Benchmark for Nd2B6O10(OH)4·H2O (C2/c)

Volume
- calculated, r²SCAN+rVV10: 9.33 Å³/atom
- experiment: 9.48 Å³/atom (293 K, diffraction)